DFT results

compound	symmetry	functional	volume [Å^3/atom]	measured
HgS<sub>2</sub>O<sub>7</sub>	C2/c, monoclinic	HSE06+D3	14.6	-
ScBiO<sub>4</sub>	P2/c, monoclinic	r2SCAN	12.6	-
SrThSc2Si2	I4mm	PBEsol	24.3	-
Na3ErCl6	P21/c	r²SCAN+rVV10	23.9	volume 25.21 Å³/atom (diffraction)
PdLi<sub>2</sub>Sb	Fm-3m, cubic	r2SCAN	15.5	-
AsTeI	P6<sub>3</sub>mc, hexagonal	vdW-DF3-opt2	31.5	-
VNaTeO<sub>6</sub>	P-42<sub>1</sub>m, tetragonal	r²SCAN+U	11.7	-
PdMgAs	F-43m, cubic	r2SCAN	18.3	-
InNi<sub>4</sub>Nd	F-43m, cubic	r2SCAN	14.8	-
Ca<sub>4</sub>OF<sub>6</sub>	P4<sub>2</sub>/nmc, tetragonal	r2SCAN	14.4	-
calcium fluorosilicate	R3̄, #148	r2SCAN	13.5	-
Pd<sub>2</sub>BaGe<sub>2</sub>	I4/mmm, tetragonal	r2SCAN	22.3	-
LuOs₂As₂ (lutetium osmium arsenide)	I4/mmm, No. 139	r²SCAN+rVV10	17.2	-
Al<sub>2</sub>MgTe<sub>4</sub>	R-3m, rhombohedral	rev-vdW-DF2	31.1	-
CdBiO<sub>2</sub>Cl	C2/m, monoclinic	r²SCAN+rVV10	19.9	CdBiO2Cl (P21/m): volume 18.65 Å³/atom (293 K, diffraction)
RhBa	P6<sub>3</sub>/mmc, hexagonal	r2SCAN	30.0	-
barium metatantalate (BaTa<sub>2</sub>O<sub>6</sub>)	P-31m, trigonal	r2SCAN	15.7	-
ErAl2	Fd-3m	r2SCAN	19.6	-
Sn<sub>8</sub>Zr<sub>3</sub>O<sub>22</sub>	P2<sub>1</sub>, monoclinic	r2SCAN	12.1	-
LiBC<sub>3</sub>	Pmm2, orthorhombic	r²SCAN+rVV10	8.8	-
LiLu2Pt	Fm-3m	r2SCAN	20.1	-
LaPt3B	P4mm	r²SCAN+rVV10	16.6	-
Zr<sub>6</sub>Na<sub>2</sub>N<sub>7</sub>	P-3m1, trigonal	r²SCAN+rVV10	13.5	-
Cs₂ZnO₂ (cesium zinc oxide)	I4/mmm, No. 139	r2SCAN	26.8	-
RuYSi<sub>2</sub>	P2<sub>1</sub>/m, monoclinic	r2SCAN	17.6	-
ThAuAs	Pnma	r²SCAN+rVV10	22.8	-
CaCs<sub>2</sub>H<sub>4</sub>	I4/mmm, tetragonal	r2SCAN	23.4	-
UPb3	Pm-3m	r2SCAN	28.7	volume 27.49 Å³/atom (diffraction)
Ni<sub>2</sub>SmCa<sub>2</sub>	C2/m, monoclinic	PBEsol	24.3	-
MgCu3	Pmmn	r2SCAN	13.0	-
TiBe<sub>2</sub>Sr<sub>2</sub>O<sub>6</sub>	R-3m, rhombohedral	r2SCAN	11.4	-
LaZrTa5W3	P4/nmm	r2SCAN	19.5	-